First-principles data

Sc2TiO5 in Pnma was studied in r²SCAN, where its modulus of rigidity equals 74 GPa and its modulus of elasticity in tension equals 196 GPa.
Within r²SCAN, Rh$_2$Zr$_3$LiN in Fd$\bar{3}$m is found to have a computed bandgap energy of 0.0 eV.
Within HSE, sodium arsenide in P6$_3$cm is found to have a heat of formation of -0.5 eV per atom. Experiment gives it a formation enthalpy of -200 kJ/mol (powder, experimental enthalpy quoted from thermochemical tables).
The (010) surface of ordered Na$_{0.5}$Li$_{0.5}$GdSi$_2$N$_4$ in Pca2$_1$ was studied in r²SCAN, where its γ$_{surf}$ equals 1.9 J/m2.
Within r²SCAN, Hf$_3$Li$_2$Te$_7$ in R3 is found to have an incompressibility of 26 GPa.
Co$_8$OsO$_{32}$S$_7$ in P1 was studied in r2SCAN+U, where its modulus of rigidity equals 44 GPa and its modulus of elasticity in tension equals 113 GPa.
thortveitite-type indium germanate was studied in HSE, where its computed direct gap E$_g$^dir equals 3.86 eV. When In2Ge2O7 (C2/m) is measured, the band gap is 4.43 eV.
Within r²SCAN, Dy$_{14}$In$_2$O$_{25}$ in P1 is found to have a volume per atom of 14 Å³/atom.
potassium hexafluoroosmate(V) in R$\bar{3}$ was studied in r2SCAN+rVV10, where its maximum on-site magnetic moment equals 1.41 μ_B, its spontaneous magnetization equals 0.00 T and its energy gain of the FM state over the most stable alternative spin configuration equals -1 meV per magnetic atom.
The (321) surface of VW4Ge2Si in I4/mcm was studied in r²SCAN, where its WF equals 4.6 eV.
Within r²SCAN, GaZn$_2$Ta in P4/mmm is found to have a heat of formation of -0.2 eV per atom.
Within r²SCAN, a neutral V$_\text{O}$ center in ordered Mg$_{0.2}$Zn$_{0.8}$Al$_2$O$_4$ in R3m is found to have a net moment change per monovacancy (ΔM$_{vac}$) of 0.00 μ_B.
Within GGA-PBEsol, the (210) surface of Pt$_{19}$Ti$_{13}$N$_6$ in Pm$\bar{3}$m is found to have a γ$_{surf}$ of 2.2 J/m2.
MgBe$_2$P$_2$O$_8$ in C2/c was studied in r²SCAN, where its heat of formation equals -2.7 eV per atom.
A N$_\text{C}$ center in Ba$_2$C$_3$ in C2/m was studied in the study of a defect (r2SCAN+rVV10, against HSE06's band edges), where its defect formation energy E$_f$ (E$_F$ at midgap, most favorable chemical potentials) equals -0.20 eV.
The (101) surface of CuSc$_2$As in Cmcm was studied in r²SCAN, where its γ$_{surf}$ equals 0.9 J/m2.
Zr3Ru4Al12 in Cmcm was studied in r²SCAN, where its net magnetization equals 0.0 μB/atom.
WLiO$_3$ in P2$_1$/c was studied in r2SCAN+rVV10, where its volume per atom equals 10 Å³/atom.
Sr$_3$Te$_2$Br$_2$ in R$\bar{3}$m was studied in HSE, where its computed bandgap energy equals 3.0 eV.
Within r2SCAN+rVV10, SnHfO$_4$ in Pnc2 is found to have a modulus of rigidity of 80 GPa and a modulus of elasticity in tension of 212 GPa.
Within r²SCAN, the (103) surface of Sn$_3$Cu$_2$NiLi$_5$ in I$\bar{4}$m2 (remark: on the second side of (103), nearest to Ni) is found to have an E$_a$(H$_2$(g) dissociative adsorption, r2SCAN) of 0.05 eV.
Within r2SCANh, Ga$_6$CdMg$_{16}$PbAg$_8$S$_{32}$ in P$\bar{4}$2m is found to have a volume per atom of 23 Å³/atom.
Within phonons at Γ and the response to a field (r2SCAN+rVV10), orthorhombic lead monoxide (temperature: 300, carriers: electrons, doping: 19) is found to have an AMSET input static dielectric constant ε$_0$ of 74.8 and an effective polar optical phonon energy of 51 meV.
Within r²SCAN, a neutral V$_\text{Li}$ center in Ag$_{24}$Li$_8$Po$_5$ in P$\bar{3}$ (Li-rich) is found to have a defect formation enthalpy ΔH$_f$ of 1.5 eV.
LaKCs$_2$H$_6$ in Fm$\bar{3}$m was studied in r2SCAN+U, at the ground state's structure, where its estimated energy separation from the Ce³⁺ 5d state to the conduction band minimum equals 0.45 eV.
The (010) surface of ordered Ba$_{0.5}$Sr$_{0.5}$AlSiN$_3$ in Pmc2$_1$ was studied in r²SCAN, where its ionisation energy I at the semilocal level equals 2.90 eV and its electron affinity χ from a semilocal functional equals -0.19 eV.
Within r²SCAN, Pt$_{63}$Ba in Fm$\bar{3}$m is found to have a density of 20.76 g/cm3, a signed distance to the hull of all other phases (positive above) of 79 meV/atom, an E$_{coh}$ per atom of 5.60 eV per atom and a DOS at E$_F$ of 1.65 per eV per atom.
Within r²SCAN, Au$_2$Pt$_7$Mn$_3$ in C222$_1$ is found to have a maximum on-site magnetic moment of 4.15 μ_B, a spontaneous magnetization of 0.85 T, an absolute DOS spin polarization at E$_F$ of 1 % and an energy gain of the FM state over the most stable alternative spin configuration of 18 meV per magnetic atom.
NaBe4NbO7 in P63mc was studied in r²SCAN, where its net magnetization equals 0.0 μB/atom.
C1b RhMnSb was studied in r²SCAN, where its modulus of rigidity equals 36 GPa and its modulus of elasticity in tension equals 100 GPa.
Within r²SCAN, AlZn$_2$Cu$_3$Pt$_8$Ni$_2$ in P4/mmm is found to have a heat of formation of -0.4 eV per atom.
Within HSE, ZnPbCs$_2$O$_4$ in Pc is found to have a computed direct gap E$_g$^dir of 2.52 eV.